At the r²SCAN level, the (100) surface of Ba(NH3)(BH4)2 (Pnma) (ending in 2 H (out of H2B) over B (out of H2B) and H) shows a depth of empty surface states below the conduction band minimum of 0.20 eV and an isotropic part of the surface stress tensor (positive for tension) of 0.1 N/m.

According to r²SCAN, Cu<sub>2</sub>O (101) (#141) (Cu-terminated, with Cu and O beneath, from the bulk band edges) has an electron affinity of 4.57 eV. In experiments on Cu2O (cuprite, Pn-3m), the electron affinity is 3.2 eV.

At the r²SCAN with HSE06 band edges level, interstitial yttrium in YAG (Al<sub>5</sub>Y<sub>3</sub>O<sub>12</sub>) (#230) shows an unpaired-spin count for q = +3 of 0.00, an unpaired-spin count for q = +2 of 1, an unpaired-spin count for q = +1 of 0.00 and an unpaired-spin count for q = 0 of 1.

According to r²SCAN, Fe<sub>7</sub>Ca<sub>2</sub>O<sub>11</sub> (001) (#12) (CaO-terminated, with O and Fe beneath, from the bulk band edges) has an ionization potential (IP) of 2.43 eV.

At the r²SCAN level, a dilute Ti impurity in chi-Co<sub>3</sub>W (remark: it replaces W) shows a solution energy at the solubility limit of -0.08 eV, a solute relaxation volume of 0.4 Å³ per solute atom and an impurity moment μ<sub>imp</sub> of 0.1 μ_B.

According to r²SCAN, a dilute Hf impurity in Rh<sub>5</sub>NiMg<sub>2</sub>B<sub>2</sub> (#127) (remark: it replaces Mg; with a chemical potential of -1.52 eV for the replaced atom) has a heat of solution ΔH<sub>sol</sub> from the pure element of -3.11 eV.

At the HSE06 level, C<sub>6</sub>H<sub>6</sub>CdN<sub>10</sub>O<sub>2</sub>S (010) (#2) (H-terminated, with a half layer of H and O beneath, from the bulk band edges) shows an electron affinity of 1.83 eV.

According to r²SCAN, Sr<sub>2</sub>BN<sub>2</sub>F (001) (#62) (Sr-terminated, with N beneath) has a surface energy per unit area of 0.88 J/m2.

According to r²SCAN, Sc<sub>3</sub>YEr<sub>2</sub>Tb<sub>6</sub> (#12) has a local magnetic moment on Er excluding 4f moments of -0.29 μ_B and a local magnetic moment on Y excluding 4f moments of -0.34 μ_B.

According to r²SCAN, a neutral lithium monovacancy in LiH<sub>2</sub>C<sub>5</sub>O<sub>4</sub> (#2) (Li-rich) has a formation energy before relaxation of 6.13 eV and a total magnetic moment change ΔM of 1 μ_B.

At the r²SCAN level, a random alloy of Cu2Cd0.5Mg0.5SiSe4 (Pmn21) shows an atomic volume of 22.2 Å³/atom.

According to r²SCAN, the (110) surface of LaAu (Cmcm) (ending in La over Au) has an isotropic part of the surface stress tensor (positive for tension) of 0.8 N/m.

According to r²SCAN+rVV10 with HSE06 band edges, sulfur on the molybdenum site in MoSeS (#187) (Wyckoff position 1d (1/3, 2/3, 0.5)) has an unpaired-spin count for q = +1 of 1, an unpaired-spin count for q = 0 of 0.00 and an unpaired-spin count for q = -1 of 1.

According to HSE06, NbCaF<sub>6</sub> (11-1) (#12) (F-terminated, with CaNbF<sub>4</sub> beneath, from the bulk band edges) has an electron affinity of 3.45 eV.

At the HSE06 level, a silver dopant on a zinc site neighboring a silicon dopant on a zinc site in ZnO shows an ε(2+/1+) − E<sub>v</sub> of 0.38 eV and an E<sub>c</sub> − ε(2+/1+) of 2.15 eV.

According to r²SCAN, AlMoFe<sub>2</sub> (110) (#225) (AlMoFe2-terminated, with AlMoFe2 beneath) has an isotropic part of the surface stress tensor (positive for tension) of 2.0 N/m.